DFT-HSE06 predicts that V_Mn⁰ in ScMnAsO [No. 129] (32-atom cell, from the pure elements) (remark: doubtful: it includes the strain energy of another functional's geometry) has a formation energy of -0.57 eV.
DFT-r2SCAN gives Bi_Ca in CaPdF₄ [No. 140] (1 in 4) a substitution energy of 5.92 eV.
MS0 predicts that Ba2LiAgCu2As4 [P-4m2] has a density of states within about 0.4 eV of the Fermi level of 0.358 states/eV per atom.
DFT-PBEsol predicts that ZnCd₇S₈ [No. 8] has a hole mass (harmonic mean over directions) of 0.325 m_e and an energy of mixing from ZnS and CdS in the P63mc structure of 9.700 meV/atom.
MS-PBEl predicts that CaMgLa₄Se₂S₄ [No. 6] has a density of states within about 0.4 eV of the Fermi level of 0.349 states/eV per atom and an energy of mixing from CaMgLa4S6 and CaMgLa4Se6 in the P2/m structure of 12.25 meV/atom.
r2SCAN+SOC predicts that Cs₂TaBr₆ [No. 225] has a density of states within about 0.4 eV of the Fermi level of 0.655 states/eV per atom.
r2SCAN+SOC gives YCu₃Al₂ [No. 191] a density of states within about 0.4 eV of the Fermi level of 0.404 states/eV per atom.
mBEEF gives an isolated sheet of OsTlOCl₄ [No. 12] (1 layer) (remark: doubtful) a work function of 6.91 eV.
DFT-r2SCAN predicts that B1 PbS has a shear modulus (Hill average) of 32.24 GPa, a Young's modulus (Hill average) of 81.57 GPa, an elastic constant C11 of 138.4 GPa, an elastic constant C12 of 17.64 GPa, an elastic constant C44 of 20.60 GPa and a Poisson's ratio (Hill average) of 0.265. Experimentally, it has a shear modulus of 31.9 GPa (galena, single crystal, 298 K), a Young's modulus of 70.4 GPa (ultrasonic pulse echo), a C11 of 127 GPa (galena, single crystal, 298 K), a C12 of 29.8 GPa (cubic), a C44 of 23 GPa (300 K) and a Poisson's ratio of 0.28 (galena, isotropic mean value for mineral).
DFT-r2SCAN gives Mo_W⁰ (site 2 of 2) in W₃MoSi₈ [No. 123] (48-atom cell) a mean outward shift of the defect site's first shell of neighbours of -0.002 Å and a largest shift of a host atom of 0.002 Å.
DFT-HSE06 gives NiPt₃Ge₂ [No. 26] a volume of 14.8 Å³/atom.
DFT-PBEsol gives ThTlAuSeS₂ [No. 63] a hole mass (harmonic mean over directions) of 0.703 m_e, a median energy of the optical transitions of 4.101 eV and an energy of mixing from ThTlAuSe3 and ThTlAuS3 in the Cmcm structure of 2.004 meV/atom.
DFT-HSE06 gives a LiGaSi₂O₆(001) slab [No. 15] (5.0 Å film) a theoretical band gap of 3.61 eV.
r2SCAN+D3(BJ) gives a CaRh₂GaSi(100) slab [No. 107] (8.2 Å film) a surface energy of 1.99 J/m2.
optPBE-vdW predicts that V_Ba⁰ in BaSrMg₂Si₂ [No. 99] (24-atom cell) has a density of states within about 0.4 eV of the Fermi level of 0.406 states/eV per atom.
DFT-PBEsol gives ErCuAl [P-62m] a volume of 18.3 Å³/atom.
HSE12 predicts that GeSi₃C₃Sn [No. 38] has a density of states within about 0.4 eV of the Fermi level of 0.038 states/eV per atom.
DFT-r2SCAN predicts that Ca₄Ga₈SnGe₃ [No. 139] has a density of 5.302 g/cm³, a mean distance to the nearest neighbour of 2.933 Å, a lattice constant a of 8.660 Å, a lattice constant c of 8.808 Å, a mean distance from Sn to its 12 nearest neighbours of 3.164 Å and a mean distance from Ge to its 12 nearest neighbours of 3.053 Å.
MN12-L predicts that Ta₂WCN₂ [No. 156] has a density of states within about 0.4 eV of the Fermi level of 0.088 states/eV per atom.
DFT-HSE06 gives the (10-10) surface of SrAu2Cu [R-3m] (10.2 Å film) a density of states within about 0.2 eV of the Fermi level of 0.274 states/eV per atom.
PBEsol+DMFT predicts that a film, in (100) orientation, of Pt₈Al (about 8 Å thick ({110} on the underlying cubic axes), with Pd for the outermost Pt) has a largest lasting moment of a d shell in the paramagnet of 0.067 μB, a largest instantaneous moment of a d shell of 0.735 μB and a mass enhancement of the quasiparticles of 1.039.
DFT-r2SCAN predicts that Sc₄CoRu₃C₈ [No. 121] has a formation energy of -0.26 eV/atom.
DFT-r2SCAN predicts that a Li₂SrGeS₄(100) slab [No. 121] (9.8 Å film) has an ionization potential of 6.75 eV.
DFT-PBEsol predicts that Zr2RuSi2 [Immm] has a volume of 16.4 Å³/atom.
DFT-HSE06 gives the (110) surface of CdZnS2 [Pmc21] (3.4 Å film) a theoretical smallest direct gap of 3.376 eV.
HSEsol gives a Ba₂GaSn₆(110) slab [No. 225] (14.4 Å film) a density of states within about 0.2 eV of the Fermi level of 0.333 states/eV per atom.
r2SCAN+rVV10 predicts that an Y₃Te₂S₂(001) slab [No. 12] (21.5 Å film) has a density of states within about 0.2 eV of the Fermi level of 0.266 states/eV per atom.
r2SCAN-L predicts that Ta_Ba in cubic BaFeO₃ [No. 221] (1 in 8) has a density of states within about 0.4 eV of the Fermi level of 0.310 states/eV per atom, a spin polarisation near the Fermi level of -34.09 % and a largest spin moment on one atom of 3.147 μB.
DFT (LDA) gives a BaIr₈P₄(110) slab [No. 87] (7.3 Å film) a density of states within about 0.2 eV of the Fermi level of 0.461 states/eV per atom.
r2SCAN+D3(BJ)-ATM predicts that P_S (site 3 of 6) in TiSn₃S₆Te₂ [No. 156] (1 in 24) has a density of states within about 0.4 eV of the Fermi level of 0.194 states/eV per atom.
DFT-r2SCAN gives V_Ru⁰ (next to 12 Mn, 3 Nb and 1 Ru) in NbMn₈Ru₃ [No. 156] (36-atom cell, from the pure elements) a formation energy of 3.62 eV.
PET-OMAD-S+D3(BJ) (machine-learned potential) gives an InSnI₃(110) slab [No. 12] (8.6 Å film) a surface energy of 0.34 J/m2.